Simulation summary

Compound	Symmetry	observed	Theory	Remark	Result
TlCa6Cl13	R-3	-	DFT-r2SCAN	-	formation energy -2.51 eV/atom
CsSnBr3 (cesium tin bromide)	#167	-	DFT-HSE06	-	calculated least direct gap 0.96 eV
Ba2O6TeZn	#166	-	DD-r²SCANH with spin-orbit coupling	-	excess of the least direct gap over the band gap by DD-r2SCANH 0.04 eV
xenotime-type lutetium phosphate	-	volume 11.40 Å³/atom (diffraction)	DFT-HSE06	-	volume 11.6 Å³/atom
BiCl6Zr	#87	-	r²SCAN+D4	-	formation energy -1.68 eV/atom
AuLaO2	#166	-	DFT-r2SCAN	-	formation energy -2.34 eV/atom
Nb6SnSb	Pm-3	-	r²SCAN, from the Fermi surface	-	mean plasma frequency 3.10 eV
1T-ZrS2	P-3m1	highest zone-centre phonon 334 cm⁻¹ (1T trigonal, 300 K, micro-Raman spectroscopy)	DFT-r2SCAN	without LO-TO splitting	highest zone-center phonon 327 cm-1
Na4LuO2F3	R-3m	-	DFT-r2SCAN	-	calculated least direct gap 4.32 eV
YOBr	R-3m	-	DFT-r2SCAN	-	density-of-states mass of the electrons 3.70 mₑ; electron mass in the lightest direction 0.83 mₑ; electrons' distance to the next band at their edge 1.50 eV; density-of-states mass of the holes 4.16 mₑ; hole mass in the lightest direction 1.54 mₑ; hole mass in the heaviest direction 6.90 mₑ
Bi3Sn3Sr2	#166	-	DFT-r2SCAN	-	density 7.87 g/cm³; energy above competing phases 121 meV/atom; cohesive energy 2.93 eV/atom; states at Fermi level 0.44 per eV per atom
Br4Na2OTi	#44	-	rev-vdW-DF2	-	volume 26.3 Å³/atom
Na2O3Pb2	#12	-	DFT-r2SCAN	-	formation energy -1.36 eV/atom
IrPY	#109	-	linear response in PBEsol	-	electron-phonon coupling λ 0.83
ScH	Fm-3m	-	DFT-r2SCAN	-	largest atomic moment 0.08 μB; magnetisation 0.11 T; size of the spin polarisation at Fermi level 17 %
Zn2Te3O8	C2/c	-	DFT-HSE06	-	electronic permittivity 3.71; lowest optical vibration at Γ 44 cm⁻¹; highest vibration at Γ, with the longitudinal shift 793 cm⁻¹
AlGaO3	#62	AlGaO3 (alloy, R-3c): band gap 6.45 eV (film, XPS energy-loss onset)	DFT-r2SCAN	-	calculated least direct gap 3.59 eV
FeInSe2	C2/m	-	r²SCAN+rVV10	-	density 5.72 g/cm³; cohesive energy 3.62 eV/atom
CTe2Zr2	#164	-	r²SCAN+rVV10, for the best-conducting or the mean polarisation	-	energy of the lowest plasmon for the best-conducting or the mean polarisation 18.29 eV
GaNScZr	#186	-	DFT-PBEsol	-	rise of pressure for each kelvin at fixed volume and 300 K by PBEsol 3.03 MPa/K
Ca2CoMnO6	#148	-	r²SCAN+U	-	magnetic moment 0.40 μB/atom
As2HNa2Ti2	#139	-	anisotropic Eliashberg theory in PBEsol	-	superconducting temperature by anisotropic Eliashberg theory 0.0 K
Li3FeN2	Ibam	-	DFT-r2SCAN	-	formation energy -0.56 eV/atom
B3 beryllium telluride	-	density 5.09 g/cm³ (zincblende, calculated (X-ray) density), cohesive energy 661 kJ/mol, or 3.43 eV per atom (heats of formation)	r²SCAN+rVV10	-	density 5.06 g/cm³; energy above competing phases -461 meV/atom; cohesive energy 3.66 eV/atom